## GaAlIn2Se4 (I-42m, no. 121)
PET-OMAD-S (machine-learned potential) results
mean atomic volume: 24.7 Å³/atom

## SnGe2SiS8 (P-4, no. 81)
r²SCAN results
calculated direct band gap: 2.902 eV

## NbNO (C2/m, no. 12)
GGA-PBEsol results
mean atomic volume: 13.4 Å³/atom
experiment: NbNO (P21/c): volume 10.65 Å³/atom (diffraction)

## Ti5Ta2 (I4/mmm, no. 139)
PET-OMAD-S (machine-learned potential) results
E_form: 0.07 eV/atom

## Sb2O2Se (I4/mmm, no. 139)
r²SCAN results
remark: doubtful: the gap is so narrow that the bands may be inverted
m_e*: 0.20 m_e

## SnAlPt (F-43m, no. 216)
GGA-PBEsol results
E_form: -0.67 eV/atom

## LaPt4Zn2 (I4/mmm)
r²SCAN results
e-ph resistivity at 300 K (I ∥ ab): 27.60 μΩ-cm
ρ_ph(300 K) along c: 36.22 μΩ-cm
λ_ep: 0.564
electron mean free path (EMFP) at 300 K: 4.919 nm

## Pd2Fe2Cr (I4/mmm, no. 139), at 4.5 GPa
r²SCAN results
remark: doubtful
lowest q = 0 optical phonon frequency ν_opt (minus sign if imaginary): 99.59 cm^-1